Computed values

1. vanadium ruthenium silicide (VRuSi) (No. 216): PET-OMat-S (machine-learned potential) cell volume per atom 15.5 Å³ per atom
2. ordered Mg0.5Zn0.5F2 (No. 109): r2SCAN cell volume per atom 11.2 Å³ per atom
3. Ag5PS4I2 (No. 38): r2SCAN cell volume per atom 24.3 Å³ per atom
4. NaGeSiN3 (No. 8): LDA cell volume per atom 11.2 Å³ per atom
5. chalcopyrite CuAlSe2: PET-MAD-S 1.6+D3(BJ) (machine-learned potential) cell volume per atom 21.3 Å³ per atom [measured: volume = 21.54 Å³/atom (diffraction)]
6. Cu3Au-type Cu3Pt: PBEsol cell volume per atom 12.4 Å³ per atom
7. Ta2O3Se (No. 156): PBE+D3(BJ) cell volume per atom 14.3 Å³ per atom
8. ZrOS (No. 156): rev-vdW-DF2 cell volume per atom 17.1 Å³ per atom [measured: ZrOS (P213): volume = 15.40 Å³/atom (diffraction)]
9. Li (No. 229): PBEsol cell volume per atom 20.4 Å³ per atom [measured: volume = 21.05 Å³/atom (20 K, diffraction)]
10. HfZr2CN2 (No. 71): PBE cell volume per atom 12.3 Å³ per atom
11. beta-quartz GeO2 (P6222): rigid-ion Morse (force field) cell volume per atom 17.1 Å³ per atom [measured: GeO2 (P42/mnm): volume = 9.21 Å³/atom (diffraction)]
12. Ge2N2O (Cmc21): r2SCAN cell volume per atom 13.8 Å³ per atom [measured: volume = 13.68 Å³/atom (diffraction)]